Calculated properties

r2SCAN meta-GGA run on L10 CoPt [P4/mmm], +2% uniaxial strain along [001] finished: net magnetic moment = 1.21 μB/atom; vs lab value: unstrained CoPt (P4/mmm): net moment = 1.2 μB/atom
DFT (PBEsol) run on GePb2S2Se [I4/mmm] finished: elastic constant C33 = 136.0 GPa, elastic constant C44 = 12.44 GPa, Poisson's ratio (Hill average) = 0.289, longitudinal speed of sound in a polycrystal = 3.669 km/s, transverse speed of sound in a polycrystal = 1.998 km/s, elastic Debye temperature = 229.0 K
DFT (PBEsol) run on CRuTi [Pmn21] finished: phonon-limited resistivity at 300 K = 69.1 μΩ cm
r2SCAN meta-GGA run on BiCo2SbZr2 [P-4m2], 2 + 2 superlattice finished: calculated band gap = 1.17 eV
TM run on BiSb [R3m] finished: volume = 32.1 Å³/atom
r2SCAN meta-GGA run on CaI6RbSb [P312], -0.75% biaxial strain in the (0001) plane finished: lowest optical phonon at the zone centre (negative if imaginary) = 17.66 cm⁻¹
rVV10 run on Li2TeI4Br2 [C2] finished: bulk modulus = 16 GPa
r2SCAN meta-GGA run on Ba2FeLaO6 [Fm-3m] (remark: not the ground state) finished: lowest optical phonon at the zone centre (negative if imaginary) = 51.48 cm⁻¹
DFT (PBEsol) run on AsFr2P2 [Fmmm] finished: formation energy = -0.40 eV/atom
HSE06 hybrid DFT run on AlAsIn4Sb4 [R3m] finished: calculated band gap = 0.17 eV
DFT (PBEsol) run on BaSrHgP2 [Cmc21] finished: hole mass (harmonic mean over directions) = 0.258 m_e, shear modulus (Hill average) = 28.08 GPa, Young's modulus (Hill average) = 70.22 GPa, Poisson's ratio (Hill average) = 0.250, longitudinal speed of sound in a polycrystal = 3.776 km/s
HSE06 hybrid DFT run on Ge2Y [P6/mmm], on the lattice of YSi2 finished: lowest optical phonon at the zone centre (negative if imaginary) = -81.60 cm⁻¹
DFT-LDA run on HNaS [I4/m], -2.4% biaxial strain in the (001) plane finished: calculated smallest direct gap = 2.661 eV
mBEEF run on K2PBr5 [I4mm] (remark: doubtful) finished: hole mass (harmonic mean over directions) = 1.950 m_e
MACE-MPA-0 (machine-learned potential) run on Ca2DyO3 [P-3m1] finished: formation energy = -3.02 eV/atom
DFT (PBEsol) run on Sc2Hf3N4 [P-3m1] finished: volume = 12.5 Å³/atom